First-principles data

CoCuGe4Mn2Y2 (C222) / MACE-MPA-0 (machine-learned potential) (remark: without LO-TO splitting) / highest phonon wavenumber at q = 0 (without LO–TO splitting) 252 1/cm
Cu2GeMnSe3Te (Cm) / r2SCAN (remark: without LO-TO splitting) / highest phonon wavenumber at q = 0 (without LO–TO splitting) 250 1/cm
O2Sc3Se (Immm) / HSE06 (remark: without LO-TO splitting) / highest phonon wavenumber at q = 0 (without LO–TO splitting) 390 1/cm
Ba3BeN2O (P4/mmm) / PBEsol (remark: without LO-TO splitting) / highest phonon wavenumber at q = 0 (without LO–TO splitting) 1180 1/cm
zircon-type HfO4Si, ε_[001] = +1.5%, uniaxial / HSE06 (remark: without LO-TO splitting) / highest phonon wavenumber at q = 0 (without LO–TO splitting) 1016 1/cm; vs measured: unstrained HfO4Si (I41/amd): highest zone-centre phonon = 1018 cm⁻¹ (Raman spectroscopy)
AuNi2W (I-4m2) / EAM (force field) (remark: without LO-TO splitting) / highest phonon wavenumber at q = 0 (without LO–TO splitting) 234 1/cm
FTl (P4/nmm), under an applied pressure of 1.5 GPa / LDA (remark: without LO-TO splitting) / highest phonon wavenumber at q = 0 (without LO–TO splitting) 245 1/cm
Ti3Cu4 (I4/mmm) / r2SCAN (remark: without LO-TO splitting) / highest phonon wavenumber at q = 0 (without LO–TO splitting) 322 1/cm